DFT results

SnSi2 (#44), lattice fixed to that of GeSi2 by DFT-HSE06 → calculated bandgap energy 0.49 eV
RbOsF6 (R-3m) by DFT-HSE06 → density ρ 4.580 g/cm3, mean nearest-neighbour (NN) spacing 2.024 Å, lattice constant a 7.874 Å, length of lattice vector c 7.894 Å
Mg4LiAg2 (#166) by DFT-PBEsol (remark: without LO-TO splitting) → top zone-centre optical mode 348 cm⁻¹
InAlGa2P4 (#38) by DFT-HSE06 (remark: without LO-TO splitting) → top zone-centre optical mode 419 cm⁻¹
ScZn2SbO6 (#146) by DFT-PBEsol → formation enthalpy -2.01 eV atom⁻¹
spinel Mg2GeO4 by DFT-r2SCAN (remark: without LO-TO splitting) → top zone-centre optical mode 771 cm⁻¹ [expt.: highest zone-centre phonon = 777 cm⁻¹ (powder, Raman)]
WGaAl2 (I4/mmm) by DFT-HSE06 → DOS within ~0.2 eV of EF 0.506 states/eV per atom, Fermi-surface average of vF 4.700 10⁵ m/s
Cs5Rb3Te4 (#6) by r2SCAN+D3(BJ) → ⟨ε∞⟩ 3.727, n∞ (orientational average) 1.930